DFT results

Compound & Symmetry & System & experimental value & Method & Remark & Result \\
\hline
SnGe2N4 & R3m & - & - & DFT-PBEsol & - & lattice constant a 6.006 Å; length of lattice vector c 14.88 Å; density 6.858 g/cm^3; mean nearest-neighbour distance 1.981 Å \\
Sc₅Al₂N₇ & C2/m, No. 12 & -1.5% biaxial strain in the (001) plane & - & PET-OMat-S (machine-learned potential) & - & strain energy 7.028 meV per atom; mean biaxial stress (tension positive) -7.175 GPa \\
GaAlN₂ & P3m1, No. 156 & P3m1 order with 38% unlike pairs & - & DFT-PBE & - & energy difference ΔE with respect to the P3m1 arrangement having 25% dissimilar-atom pairs 0.550 meV per atom \\
PdCuSn₈ & C222, No. 21 & -1.2% uniaxial strain along [100] & - & DFT-PBE & doubtful & strain energy 0.499 meV per atom \\
HfTi₅N₆ & P1̄, No. 2 & - & - & GFN1-xTB (tight binding) & - & volume 9 A^3/atom \\
NbMnB & Fmmm, No. 69 & - & - & DFT-PBEsol & - & theoretical energy gap 0.0 eV \\
B₇N₄P₃ & R3m, No. 160 & +0.75% biaxial strain in the (0001) plane & - & DFT-r2SCAN & - & DOS near EF (about ±0.4 eV) 0.029 states/eV per atom \\
boron nitride (BN) & - & 2D slab & - & r²SCAN+D3(BJ) & - & electron affinity 0.8 eV \\
Ba2HfS4 & I4/mmm & -0.75% biaxial strain in the (100) plane & unstrained Ba2HfS4 (I4/mmm): a = 4.834, c = 15.842 Å (powder X-ray diffraction) & DFT-PBE & - & length of lattice vector c 15.66 Å; density 5.023 g/cm^3; mean nearest-neighbour distance 2.662 Å; d_max from Ba to its first coordination shell 3.519 Å; strain along the (100) plane normal 0.344 % \\
SnWS₂Se₂ & P3m1, No. 156 & - & - & DFT (LDA) & - & DOS(EF) 0.256 states/eV per atom \\
α-titanium aluminum carbide 312 & - & - & - & PET-MAD-S 1.6 (machine-learned potential) & - & volume 13 A^3/atom \\
Y₃Co₁₃C₂ & P6/mmm, No. 191 & - & - & DFT-PBE & - & lattice constant a 4.980 Å; length of lattice vector c 10.58 Å \\
Li₂HOCl & Pnma, No. 62 & - & - & DFT-PBE & - & volume 15 A^3/atom \\
TaMo₂GeSi₅ & Cm, No. 8 & - & - & DFT-r2SCAN & - & ΔEf -0.3 eV/atom \\
ZrSSe & - & 2D slab & - & DFT-HSE06 & - & theoretical energy gap 1.3 eV \\
KYTi2O6 & P4/mmm & - & - & DFT-r2SCAN & - & hole conductivity effective mass (directional harmonic mean) 1.389 m₀ \\
CsHgBr₃ & Pm3̄m, No. 221 & at 0.5 GPa & CsHgBr3 (perovskite, Pm-3m) at ambient pressure: a = 5.77 Å & DFT-PBE & - & lattice constant a 5.644 Å; density 5.295 g/cm^3; mean nearest-neighbour distance 3.056 Å; average distance from the Hg site to its 6 nearest neighbors 2.822 Å \\
YLuO₃ & P3m1, No. 156 & -1.5% biaxial strain in the (0001) plane & - & CHGNet 0.3.0 (machine-learned potential) & - & volume 13 A^3/atom \\
HfZnO₃ & R32, No. 155 & +1.5% uniaxial strain along [0001] & - & DFT-PBEsol & - & volume 12 A^3/atom \\
MoCrSi₂ & P2₁, No. 4 & - & - & vdW-DF & - & ΔEf -0.1 eV/atom \\
2H-LiNbS₂ & P6₃/mmc, No. 194 & -3.6% uniaxial strain along [11-20], other dimensions held & - & DFT-HSE06 & - & theoretical smallest valence-to-conduction band gap at the same k-point 2.212 eV \\
Sc₃C₂F & P3̄m1, No. 164 & - & - & DFT-HSE06 & - & theoretical energy gap 1.2 eV \\
Ruddlesden–Popper Li₂SrNb₂O₇ & Cmcm, No. 63 & -1.5% biaxial strain in the (001) plane & Li2SrNb2O7 (Cmcm): a = 18.007, b = 5.598, c = 5.592 Å (diffraction, on the paper's own axes) & DFT-PBE & - & lattice constant a 17.96 Å; unit-cell parameter b 5.549 Å; length of lattice vector c 5.679 Å; density 4.685 g/cm^3; mean nearest-neighbour distance 2.007 Å; minimum first-shell distance around O 1.865 Å \\
WMo₃S₆Se₂ & P3m1, No. 156 & +3% biaxial strain in the (0001) plane, other dimensions held & - & PET-OMAD-S+D3(BJ) (machine-learned potential) & - & strain energy 26.78 meV per atom; mean biaxial stress (tension positive) 7.975 GPa \\